Simulation summary

Within DFT-PBE, Zr2SI2 (P-3m1) is found to have a density of 5.34 g/cm³, an energy above competing phases of 54 meV/atom, a cohesive energy of 4.77 eV/atom and a states at Fermi level of 0.45 per eV per atom. Within r²SCAN+rVV10, Sc2Ni2Sn (P4/mbm) is found to have a formation energy of -0.61 eV/atom. LiAg6In (Fm-3m) was studied in DFT-PBEsol, where its phonon-limited resistivity at 300 K along the best direction equals 4.86 μΩ cm, its ratio of the highest to the lowest resistivity by direction equals 1.00, its phonon-limited resistivity at 77 K by Ziman's formula equals 0.94 μΩ cm, its rise of the phonon-limited resistivity with temperature at 300 K equals 0.35 % per K, its Drude lifetime of the electrons at 300 K equals 18.9 fs and its plasma energy in PBEsol equals 7.31 eV. NaTaO3 (R3c) was studied in DFT (r2SCAN), where its volume equals 11.8 Å³/atom. When NaTaO3 (Pnma) is measured, the volume is 11.74 Å³/atom (diffraction). Within Boltzmann equation in PET-MAD, on a structure that the potential relaxed and DFT didn't, PtSe2 (P-3m1) (temperature: 300) is found to have a share of the lattice thermal conductivity that is tunnelling between modes at 300 K by the Boltzmann equation in a learned potential of 0.0 %, a share of the heat-carrying phonons' scattering that is by four-phonon collisions at 300 K by the Boltzmann equation in a learned potential of 5 % and a free path beyond which half of the heat is carried at 300 K by the Boltzmann equation in a learned potential of 105.7 nm. ScTi3Be2Si4 (Cm, monoclinic) was studied in DFT-PBEsol, where its density equals 3.88 g/cm³ and its states at Fermi level equals 0.39 per eV per atom. Within r²SCAN, for the best-conducting or the mean polarisation, Li2AlGe3 (P-4m2, tetragonal) (remark: above a zero of ε1 at 1.03 eV that is too damped to count) is found to have an energy of the lowest plasmon for the best-conducting or the mean polarisation of 15.13 eV. V2O5 (Cmm2, orthorhombic) was studied in DFT (r2SCAN), where its density equals 3.45 g/cm³, its energy above competing phases equals 35 meV/atom and its cohesive energy equals 5.80 eV/atom. Measurements on V2O5 (Pmmn) find a cohesive energy of 5.68 eV per atom (atomization enthalpy at 298 K, from measured heats, thermochemical cycle). Measurements on V2O5 (orthorhombic, Pmmn) find a density of 3.35 g/cm³ (theoretical density). KMgBO3 (P2_13, cubic) was studied in hybrid DFT (HSE06), where its calculated band gap equals 6.23 eV. Within r²SCAN+U, MnF3 (C2/c, monoclinic) is found to have a calculated least direct gap of 0.73 eV. Mg2OF2 (P-3m1) was studied in DFT (r2SCAN), where its calculated band gap equals 5.99 eV. ordered In0.5Al0.5N (I-42d, tetragonal) was studied in hybrid DFT (HSE06), where its calculated least direct gap equals 2.58 eV, its density equals 5.58 g/cm³ and its energy above competing phases equals 76 meV/atom. Experimentally, In0.5Al0.5N (alloy, wurtzite, P63mc) has an optical gap of 2.56 eV (film, sputtered on sapphire, degenerate n-type 10^20-10^21 cm-3, Burstein-Moss shifted). K5InB6O12 (C2) was studied in DFT (r2SCAN), where its calculated Kane energy of the transition across the least direct gap equals 1.09 eV. Within DFT (r2SCAN), hexagonal ErInO3 is found to have a volume of 13.7 Å³/atom. CsSiBr3 (R3m, rhombohedral) was studied in r²SCAN+rVV10, where its volume equals 34.4 Å³/atom. Within PBEsol with the coupling to phonons, La4Th (R-3m, rhombohedral) is found to have a Sommerfeld coefficient γ of 35.09 mJ/(mol K²). LiHg3 (P6_3/mmc, hexagonal) was studied in DFT (r2SCAN), where its density equals 11.75 g/cm³, its energy above competing phases equals 7 meV/atom and its states at Fermi level equals 0.30 per eV per atom. NaNb3S6 (P-31m, trigonal) was studied in DFT (r2SCAN), where its density equals 3.94 g/cm³, its energy above competing phases equals 47 meV/atom, its cohesive energy equals 5.12 eV/atom and its states at Fermi level equals 0.49 per eV per atom. Within DFT (r2SCAN), NbCuB4 (R-3m, rhombohedral) is found to have a volume of 9.6 Å³/atom. Within DFT (r2SCAN), Sm3Ga5HfO14 (P1, triclinic) (remark: 4f moments left out) is found to have a magnetic moment of 0.00 μB/atom. Within DFT (r2SCAN), TlAsTe2 (P2/c, monoclinic) is found to have a formation energy of -0.13 eV/atom. CaSiBr (P-3m1) was studied in DFT-PBE, where its volume equals 28.5 Å³/atom. Within r²SCAN+rVV10, CrSCl (F-43m) is found to have a formation energy of -1.27 eV/atom. K2Pb2O3 (I213) was studied in DFT (r2SCAN), where its volume equals 21.5 Å³/atom. Experiment gives K2Pb2O3 (I213) a volume of 21.31 Å³/atom (diffraction). Within r²SCAN+rVV10, Rb2ScInF6 (Fm-3m, cubic) is found to have a volume of 18.9 Å³/atom. Zr5Sn4 (P6_3/mcm, hexagonal) was studied in PBEsol, at 300 K with vibrations, where its volume at 300 K with vibrations by PBEsol equals 21.83 Å³ per atom. KNa2CuO2 (I4mm, tetragonal) was studied in DD-r²SCANH with spin-orbit coupling, where its calculated band gap equals 4.94 eV. TlNbS2 (P63/mmc) was studied in DFT (r2SCAN), where its least plasma energy over polarisations equals 2.66 eV, its share of sunlight that a flat surface absorbs equals 57 % and its transmittance of daylight through a film 200 nm thick equals 1 %. K3TaF8 (P63mc) was studied in hybrid DFT (HSE06), where its magnetic moment equals 0.00 μB/atom. Within DFT (r2SCAN), Tl2Sr2CuO6 (I4/mmm, tetragonal) is found to have a formation energy of -1.63 eV/atom. La4Ir3 (I-43d, cubic) was studied in a learned potential, at 300 K with vibrations, on a structure that the potential relaxed and DFT didn't, where its volume at 300 K with vibrations by a learned potential equals 25.64 Å³ per atom. MoNiSi (Pnma) was studied in r²SCAN, from the optical spectrum, where its plasma energy of the free electrons equals 2.17 eV.